C8H8OS2 (P21): calculated and measured properties

Volume
- calculated, r2SCAN+rVV10: 10.15 Å³/atom
- expt.: 10.84 Å³/atom (300 K, diffraction)